DFT results

tetragonal In$_2$AlPSb$_2$ (I$\bar{4}$m2, #119) / GGA-PBEsol / shear modulus (Hill average) 26.40 GPa / Young's modulus (Hill average) 67.91 GPa / elastic constant C11 94.03 GPa / elastic constant C12 23.81 GPa / elastic constant C13 40.77 GPa
rhombohedral SrS$_2$O$_6$ (R3, #146) / vdW-DF3-opt1 / mean electron effective mass 0.98 m_e
hexagonal ScHfN$_2$ (P6$_3$/mmc, #194) / vdW-DF-cx (remark: doubtful: it includes the strain energy of another functional's geometry) / energy relative to the P4/mmm structure 84.85 meV/atom
tetragonal In$_2$Ga$_3$AlP$_6$ (P$\bar{4}$m2, #115), on the lattice of In2Ga3AlAs6 / HSE / calculated band gap 1.40 eV
CdTiO3 (Pnma) / PET-MAD-S 1.6 (machine-learned potential) / volume 11.0 Å³/atom; vs experimental value: CdTiO3 (Pna21): volume 11.03 Å³/atom (diffraction)
cubic Nb$_6$RhGa (Pm$\bar{3}$, #200) / HSE03 / density of states within about 0.2 eV of the Fermi level 0.961 states/eV per atom
Zr2Mo3N5 (P-6m2) / HSE / density of states within about 0.2 eV of the Fermi level 0.369 states/eV per atom
tetragonal Ba$_4$H$_4$AtCl$_3$ (I4mm, #107) / PET-MAD-S 1.6 (machine-learned potential) / transverse speed of sound in a polycrystal 1.485 km/s / elastic Debye temperature 165.2 K
monoclinic LiInZrSe$_3$ (P2$_1$/m, #11) / GGA-PBEsol / bulk modulus 32 GPa
rhombohedral ordered Sn$_{0.4}$Ge$_{0.2}$Si$_{0.4}$ (R$\bar{3}$m, #166) / mBEEF / density of states within about 0.2 eV of the Fermi level 0.079 states/eV per atom
rhombohedral RbAu$_3$Si (R3m, #160) / HISS / volume 23.4 Å³/atom
orthorhombic Ca$_3$GeF$_2$ (Cmcm, #63), on the lattice of Ca3SnF2 / PET-MAD-S 1.6 (machine-learned potential) / lowest optical phonon at the zone centre (negative if imaginary) 79.75 cm⁻¹
Li4AuBr5 (R3m) / vdW-DF-cx (remark: without LO-TO splitting) / highest zone-center phonon frequency 377 cm-1
rhombohedral Sc$_2$SbS (R3m, #160) / HSE (remark: doubtful: it includes the strain energy of another functional's geometry) / formation energy -1.37 eV/atom
tetragonal V$_3$MoRu$_2$ (P4/mmm, #123) / SG4 / formation energy -0.24 eV/atom
trigonal ZrNiZnAl (P$\bar{3}$m1, #164) / DFT-LDA / formation energy -0.49 eV/atom
hexagonal WAs$_2$ (P6$_3$/mmc, #194) / GGA-PBEsol / elastic constant C44 57.85 GPa / Poisson's ratio (Hill average) 0.309 / longitudinal speed of sound in a polycrystal 4.370 km/s / transverse speed of sound in a polycrystal 2.298 km/s / elastic Debye temperature 287.5 K
rhombohedral Mg$_2$AgHg$_3$ (R$\bar{3}$m, #166) / GGA-PBEsol / volume 21.3 Å³/atom
triclinic ZnIn$_3$AsTe$_4$ (P1, #1) / AM05 (remark: doubtful: it includes the strain energy of another functional's geometry) / formation energy -0.31 eV/atom
tetragonal BaAgGa$_3$ (I4mm, #107) / WC / density of states within about 0.2 eV of the Fermi level 0.430 states/eV per atom
LiAlO2 (Pna21) / HSE / density 2.718 g/cm³ / mean distance to the nearest neighbour 1.813 Å / lattice constant a 5.261 Å / lattice constant b 6.263 Å / lattice constant c 4.889 Å / mean distance from the Li site to its 4 nearest neighbours 1.992 Å; vs experimental value: density 2.685 g/cm³ (β, orthorhombic), a = 5.28, b = 6.3, c = 4.9 Å (on the paper's own axes)
cubic Fe$_2$NiGa (F$\bar{4}$3m, #216) / r²SCAN / calculated band gap 0.00 eV
tetragonal ZrRh$_2$Li (P4/mmm, #123) / HSE12s / density of states within about 0.2 eV of the Fermi level 0.340 states/eV per atom / mean Fermi velocity 6.711 10⁵ m/s
indium gallium aluminum phosphide InGaAl3P5 (Imm2), +1% (001) biaxial strain / r2SCAN+D3(BJ)-ATM / static dielectric constant 10.5
hexagonal LiBaAs (P$\bar{6}$m2, #187) / PBEsol0 / calculated band gap 1.88 eV
MgZn2SeTe2 (P3m1), +2.4% uniaxial strain along [0001] / revTPSS / volume 28.3 Å³/atom
tetragonal LaRuSi (P4/nmm, #129) / PET-OMat-S (machine-learned potential) / volume 21.7 Å³/atom; vs experimental value: volume 20.92 Å³/atom (diffraction)
tetragonal LaOs$_2$Al$_2$B (P4/mmm, #123) / r²SCAN / formation energy -0.61 eV/atom
tetragonal Ni$_2$AuAl (P4/mmm, #123) / HISS / volume 12.6 Å³/atom
monoclinic PtAu$_2$ (C2/m, #12), +2.4% uniaxial strain along [100] / HSEsol / density of states within about 0.2 eV of the Fermi level 0.329 states/eV per atom / uniaxial stress, positive in tension 1.626 GPa
tetragonal Sr$_5$CaSn$_2$O$_2$ (I4/mmm, #139) / vdW-DF2 / shear modulus (Hill average) 34.46 GPa / Young's modulus (Hill average) 81.95 GPa / highest zone-centre vibration of the computed cell 313.4 cm⁻¹ / energy of mixing from Ca3SnO and Sr3SnO in the Pm-3m structure 11.40 meV/atom / Poisson's ratio (Hill average) 0.189 / longitudinal speed of sound in a polycrystal 4.508 km/s
Cd2SrS3 (Immm) / GGA-PBEsol (remark: without LO-TO splitting) / highest zone-center phonon frequency 280 cm-1